First-principles data

Crystal  Space group  Theory  Volume [Å³ per atom]  observed
ThZr5Ge2O16  P-42m  r2SCAN  11.6  -
HgAs$_{2}$  P$\bar{3}$m1, #164  HSE06+D3  24.1  -
Mo$_{3}$InTe$_{3}$  P6$_{3}$/m, #176  r²SCAN+rVV10  25.3  -
YSc2ZrTiN5  R3m  r2SCAN  11.7  -
MoTi$_{2}$Si$_{2}$N$_{6}$  P6$_{3}$/mmc, #194  r2SCAN  10.2  -
CrBe$_{23}$O$_{24}$  P3m1, #156  r²SCAN+U  7.1  -
W$_{4}$Te$_{2}$Se$_{3}$S$_{3}$  R3m, #160  r²SCAN+rVV10  21.1  -
SnKSb  R3m, #160  HSE06  37.0  SnKSb (P63mc): volume 35.89 Å³/atom (diffraction)
Ir$_{2}$Hf$_{3}$Dy  Pmc2$_{1}$, #26  r2SCAN  20.8  -
Cu3HfO4  C2/m  r2SCAN  13.0  -
Y4GaN3  P63/mmc  r2SCAN  17.2  -
Mo$_{3}$ZnSe$_{4}$  P1, #1  r²SCANh  20.1  -
ZnCuO$_{2}$  P$\bar{4}$m2, #115  r²SCAN+U  10.9  -
RbTlO2  R-3m  r2SCAN  16.9  -
ScCu$_{2}$KB$_{2}$S$_{6}$  P$\bar{3}$, #147  HSEsol  21.5  -
TiNi$_{6}$O$_{8}$  Fm$\bar{3}$m, #225  r²SCAN+U+rVV10  9.7  -
Cu$_{2}$Pd$_{2}$Ba$_{3}$  R$\bar{3}$m, #166  r²SCAN+rVV10  31.1  -
BaPbHf2(BO3)4  R32  r2SCAN  12.7  -
HfBiLa$_{2}$O$_{4}$  P4/mmm, #123  r2SCAN  18.1  -
LiZrPdIn  F-43m  HSE06  17.1  -
Ca4Ir6O19  I23  r2SCAN  12.9  -
Zn$_{4}$SeS$_{3}$  I$\bar{4}$2m, #121  r2SCAN  20.3  -
LiSi$_{6}$C$_{6}$  P3m1, #156  r2SCAN  10.8  -
HfSr$_{2}$S$_{4}$  Pbam, #55  r²SCAN+rVV10  24.6  -
Cs$_{2}$Cl  P$\bar{3}$m1, #164  vdW-DF3-opt2  60.8  -
zircon-type neodymium chromate(V)  -  r²SCAN+U  14.3  volume 14.22 Å³/atom (diffraction)
NaSiN  R3m  HSE06+D3  12.0  -
ZnPr$_{2}$Ge$_{4}$  Pnma, #62  PBEsol  21.1  -
Al$_{3}$In$_{2}$LiS$_{8}$  R3m, #160  r²SCAN+rVV10  19.5  -
radium dibromide  Fm$\bar{3}$m, #225  r2SCAN  41.2  -
SnIn  I4$_{1}$md, #109  r2SCAN  27.5  -
ZnBe$_{4}$C$_{5}$N$_{10}$  C2, #5  r²SCANh  10.0  -